With TASK, we obtain for BeZn5S4Te2 (space group P3m1) a hole eff. mass (directional harmonic avg.) of 0.350 mₑ. Calculations on ScAgSe2 (space group P-3m1) (biaxially strained by +0.75% in the (10-10) plane) with DFT-r2SCAN yield a volume of 22.0 Å^3/atom. With r2SCAN+rVV10, we obtain for MnSe (space group P-3m1) (+1% biaxial strain in the (0001) plane) a volume of 24.6 Å^3/atom. Experimentally, unstrained MnSe (P63mc) has a volume of 24.70 Å³/atom (diffraction). Calculations on Sc4AuAg2In (space group R-3m) with r2SCAN+SOC yield a volume of 20.3 Å^3/atom. Calculations on CF4 (space group C2/c) with HSE06+D3(BJ) yield a CBM effective mass of 0.70 mₑ. With DFT-PBEsol, we obtain for Sr2NiTaO6 (space group Fm-3m) (ferromagnetic) a N(E) within ~0.4 eV of EF of 0.175 states/eV per atom, a spin polarization near the Fermi level of 76.35 % and a maximum site-projected spin moment of 0.801 μ_B. Calculations on Na2HgSnCl6 (space group R3) with DFT-r2SCAN yield a second-order elastic constant C33 of 37.62 GPa, a second-order elastic constant C44 of 9.68 GPa, a Poisson's ratio νH in the Hill approximation of 0.373, an isotropic aggregate VP of 3.299 km/s, a polycrystalline transverse sound velocity of 1.483 km/s and a θD from elastic constants of 166.8 K. Calculations on PdAuAg2Sn6 (space group P2) (+0.8% uniaxial strain along [100]) with DFT-PBEsol yield a volume of 22.8 Å^3/atom. Calculations on H3GaNF3 (space group Aem2) with HSE06@PBE yield a theoretical bandgap of 7.54 eV. Calculations on V2MoSn (space group Ama2) (biaxially strained by -0.75% in the (010) plane) with DFT-PBEsol yield a volume of 15.1 Å^3/atom. Calculations on FeNiZn4Cd2 (space group P4/mmm) with WC yield a N(E) within ~0.2 eV of EF of 0.492 states/eV per atom, a spin polarization near the Fermi level of -31.45 % and a maximum site-projected spin moment of 2.246 μ_B. Calculations on NbP2 (space group C2/m) (biaxially strained by +3% in the (001) plane) with DFT-r2SCAN yield a volume of 16.7 Å^3/atom.